Simulation summary

| crystal | space group | system | functional | remark | theoretical E_gap [eV] | measured |
|---|---|---|---|---|---|---|
| NiCuS₄ | C2/c | ultrathin sheet, 2-layer-thick film | HISS | - | 0.00 | - |
| IrPTe | Pmn2₁ | (010)-oriented surface, 19.6 Å thick | LDA | - | 0.00 | - |
| Ru₂Co₅ | - | (0001)-oriented film, ~14 Å thick ({111} of the parent cubic lattice), outermost Ru replaced by Fe | HSE06 | - | 0.00 | - |
| ZrNiSi | Imm2 | (100)-oriented surface, 5.9 Å thick | HSE06 | - | 0.00 | - |
| potassium lanthanum sulfide | R-3m | (11-20)-oriented surface, 4.2 Å thick | r²SCAN+D3(BJ)-ATM | - | 3.43 | KLaS2 (R-3m): band gap = 3.82 eV (doped, band edge in photoluminescence excitation) |
| LaRhGe | - | (11-20)-oriented film, approximately 8 Å thick, indexed in the ordered unit cell, with Sn on the outermost Ge sites | HSE06 | - | 0.00 | - |
| Ga₈S₈Te₃Se | Pmm2 | - | HSE06 | - | 2.99 | - |
| Mn₅Os | P1 | - | r²SCAN+rVV10 | - | 0.00 | - |
| double perovskite Ca₂AlTaO₆ | - | (010)-oriented surface, 8.1 Å thick | r²SCAN+rVV10 | - | 3.63 | - |
| magnesium boron nitride | P4/mmm | - | r2SCAN | - | 0.63 | - |
| platinum | I4/mmm | (110)-oriented surface, 16.6 Å thick | LDA | - | 0.00 | bulk Pt (Fm-3m): band gap = 0 eV (a metal, no gap) |
| CaY2GaO | P4/mmm | - | HSE06 | - | 0.00 | - |
| MgY₂Ag | P4/mmm | (110)-oriented surface, 7.8 Å thick | HISS | - | 0.00 | - |
| TiVPtSe₆ | Cm | - | rVV10 | - | 0.00 | - |
| Pt7SnSb2 | I4/mmm | - | HSE06 | - | 0.00 | - |
| Sc₂Zn₂Sn | P4/mbm | - | r2SCAN | - | 0.00 | - |
| Hf4CN3 | P4/mmm | (110) surface, 6.8 Å film | PBEsol | - | 0.00 | - |
| 4Hb-tantalum disulfide | P6₃/mmc | ultrathin sheet, 1L | LDA | - | 0.00 | - |
| Pt4Se3S | P-1 | - | B3PW91 | - | 1.32 | - |
| Sr₂YCu₃O₆ | - | (101)-oriented film, thickness t ≈ 11 Å (ordered-cell indices) | vdW-DF-C09 | - | 0.00 | - |
| Mg4Y3Cu2 | C2/m | - | r2SCAN | - | 0.00 | - |
| lanthanum dititanate | C2/m | (110)-oriented surface, 17.3 Å thick | vdW-DF2 | - | 3.71 | bulk La2Ti2O7 (P21): optical gap = 4.0 eV |
| RuNi₈ | I4/mmm | - | PBEsol | - | 0.00 | - |
| β-sodium gallate | - | - | HSE06 | - | 4.65 | - |
| Au₂AgZn | P4/mmm | (110)-oriented surface, 4.2 Å thick | HSE06 | - | 0.00 | - |
| Zr₃SSe₃Te₂ | Cm | - | HSE06+D3(BJ) | - | 0.34 | - |
| RbCo2Se2 | I4/mmm | (101) surface, 11.0 Å film | HSE06 | doubtful | 0.44 | - |
| WNiAl | Cmmm | (100)-oriented surface, 8.1 Å thick | BLYP | - | 0.00 | - |
| Cd2Hg2ZnS5 | I-4m2 | (100) surface, 6.1 Å film | HSE06 | - | 2.19 | - |
| In2Au2Sn | P21/m | (010) surface, 4.7 Å film | HSE06 | - | 0.00 | - |
| Sc₃PdO | - | (100)-oriented film, thickness t ≈ 9 Å (ordered-cell indices) | HSE06 | - | 0.00 | - |
| magnesium acetylide | - | (110)-oriented film, thickness ≈ 14 Å, Si substituted for the outermost C | HSEsol | - | 2.36 | - |